Calculations on trigonal BaZnO2 (space group P3121) (carriers: holes) with HSE06 with spin-orbit coupling where it matters, averaged at 300 K, over all directions yield an average hole effective mass (HSE06) of 4.13 m0.

In the lab, ZnP2 (P21/c) shows a hole mass of 4.27 m_e (along a, exciton reflectivity and transmission spectra). Calculations on β-ZnP2 (space group P21/c) with HSE06 with spin-orbit coupling where it matters, averaged at 300 K, over all directions yield an average hole effective mass (HSE06) of 0.45 m0.

With HSE06 with spin-orbit coupling where it matters, averaged at 300 K, over all directions, we obtain for B3 BeTe an average hole effective mass (HSE06) of 0.38 m0.

With HSE06 with spin-orbit coupling where it matters, averaged at 300 K, over all directions, we obtain for monoclinic Bi2In4S9 (space group P21/m) an average hole effective mass (HSE06) of 1.74 m0.